First-principles data

Crystal; Space group; Case; Functional; Remark; Result; experiment
orthorhombic Mg2SnZn2Te5; Imm2; -; GGA-PBEsol; -; computed smallest direct gap 1.355 eV; -
rhombohedral Pb3CdS2Se2; R3m; -4.5% uniaxial strain along [11-20], other dimensions held; SCAN+rVV10; -; computed smallest direct gap 0.734 eV; -
tetragonal BeH2; I-42d; -3.6% uniaxial strain along [100], other dimensions held; GW (G0W0@HSE06); -; computed smallest direct gap 8.940 eV; -
rhombohedral LiBiS2; R-3m; +1.5% biaxial strain in the (0001) plane; GW (G0W0@PBE); -; computed smallest direct gap 1.894 eV; -
hexagonal BaCuP; P6_3/mmc; -; HSE06 hybrid DFT; doubtful; computed smallest direct gap 0.936 eV; -
trigonal Ba3SrTa2O9; P-3m1; -; GLLB-SC; -; computed smallest direct gap 6.310 eV; -
monoclinic Ga3AlAsP3; Pm; -; r²SCAN+SOC; -; computed smallest direct gap 1.700 eV; -
SnSiO4; Cmmm; -; HISS; -; computed smallest direct gap 5.420 eV; -
Tl2HSBr; P4mm; on the lattice of Tl2HSI; DSH; -; computed smallest direct gap 3.161 eV; -
tetragonal LiAlSe2; P-4m2; -; r²SCAN+D3(BJ); -; computed smallest direct gap 2.961 eV; LiAlSe2 (Pna21): band gap 3.6 eV (powder, optical band gap)
orthorhombic CuBiZrS4; Imma; -; HSE06 hybrid DFT; -; computed smallest direct gap 1.171 eV; -
trigonal HgBr2; P3m1; -; DD-r²SCANH; -; computed smallest direct gap 3.355 eV; HgBr2 (Cmc21): band gap 3.3 eV
rhombohedral Al2PSb; R3m; -; B1WC; -; computed smallest direct gap 1.374 eV; -
ScAlN2; P4/mmm; +1.6% biaxial strain in the (001) plane; DFT-LDA; -; computed smallest direct gap 0.619 eV; -
monoclinic PoTeSe4; P2/m; +5.4% shear strain between [100] and [010]; B3PW91; -; computed smallest direct gap 0.946 eV; -
Mg4ZnS2Se3; Imm2; -0.75% biaxial strain in the (001) plane; HISS; -; computed smallest direct gap 4.081 eV; -
Zn4SSeTe2; Cm; -; HSE06 hybrid DFT; -; computed smallest direct gap 1.360 eV; -
cubic ScGaF6; Fm-3m; on the lattice of ScAlF6; SOGGA11; -; computed smallest direct gap 6.653 eV; -
SnGeBi2Te5; R3m; +1.6% uniaxial strain along [1-100]; r²SCAN0; -; computed smallest direct gap 0.910 eV; -
rhombohedral Cd2Hg2ZnSe5; R3m; -1.2% biaxial strain in the (10-10) plane; r²SCAN0; -; "computed smallest direct gap 1.443 eV; strain energy 2.025 meV per atom; mean in-plane stress σ_∥ (positive = tensile) -0.983 GPa"; -
rhombohedral KAlC2O6; R-3; -; r2SCAN meta-GGA; -; computed smallest direct gap 5.683 eV; -
trigonal CaZn2P2; P-3m1; +1.5% uniaxial strain along [11-20]; HSE06 hybrid DFT; -; computed smallest direct gap 1.807 eV; -
triclinic CuPbAsO4; P-1; -; GGA-PBEsol; -; computed smallest direct gap 2.042 eV; -
rhombohedral Sr2AsCl; R-3m; -; HSE06 hybrid DFT; -; computed smallest direct gap 2.065 eV; -